TiCo₆Si₆ (P6/mmm) was studied in SevenNet-l3i5 (machine-learned potential), where its average volume per atom equals 11.8 Å³ per atom.

TiO₂ (P4₂/nmc) was studied in r2SCAN meta-GGA, where its average volume per atom equals 9.8 Å³ per atom. Experiment gives TiO2 (P42/mnm) a volume of 10.39 Å³/atom (300 K, diffraction).

Within MACE-MPA-0 (machine-learned potential), Sb₃Al₃N₂As₄ (P3m1) is found to have an average volume per atom of 23.0 Å³ per atom.

Within DFT (PBE), hexagonal La2O3 (P-3m1) (at 9 GPa) is found to have an average volume per atom of 15.5 Å³ per atom. In the lab, La2O3 (Ia-3) at ambient pressure shows a volume of 18.62 Å³/atom (diffraction).

LiNbN2 (R-3m) was studied in DFT (PBE), where its average volume per atom equals 10.5 Å³ per atom.

zinc-blende InN was studied in DFT (PBE), where its average volume per atom equals 16.4 Å³ per atom. In the lab, InN (P63mc) shows a volume of 15.39 Å³/atom (diffraction).

Mn₂P₂S₃Se₃ (Cm) (-0.5% biaxial strain in the (001) plane) was studied in rev-vdW-DF2, where its average volume per atom equals 21.4 Å³ per atom.

Ta₂O₅ (Pmm2) was studied in DFT (PBEsol), where its average volume per atom equals 12.4 Å³ per atom. Experiment gives Ta2O5 (Pmmm) a volume of 12.73 Å³/atom (diffraction).

RuCu₂Al₆ (I4/mmm) (at 3 GPa) was studied in DFT-LDA, where its average volume per atom equals 15.3 Å³ per atom.

Within PET-OMat-S (machine-learned potential), Ir₂GeSi (P2₁) is found to have an average volume per atom of 14.3 Å³ per atom.

KCdSb (P4/nmm) was studied in DFT (PBEsol), where its average volume per atom equals 31.1 Å³ per atom.

Within DFT (PBEsol), TiVGe₂ (Pmmm) (at 6 GPa) is found to have an average volume per atom of 14.2 Å³ per atom.

orthorhombic LaTaO₄ was studied in PET-OMAD-S+D3(BJ) (machine-learned potential), where its average volume per atom equals 13.8 Å³ per atom. In experiments on LaTaO4 (Cmc21), the volume is 13.63 Å³/atom (diffraction).

B1 BeO was studied in PBEsol+D3(BJ), where its average volume per atom equals 5.8 Å³ per atom. Measurements on BeO (P63mc) find a volume of 6.90 Å³/atom (diffraction).

Ta₂NbCN₂ (Amm2) was studied in DFT (PBE), where its average volume per atom equals 11.8 Å³ per atom.

PtAgCuAl (Pmmm) (+1% biaxial strain in the (001) plane) was studied in DFT-LDA, where its average volume per atom equals 14.0 Å³ per atom.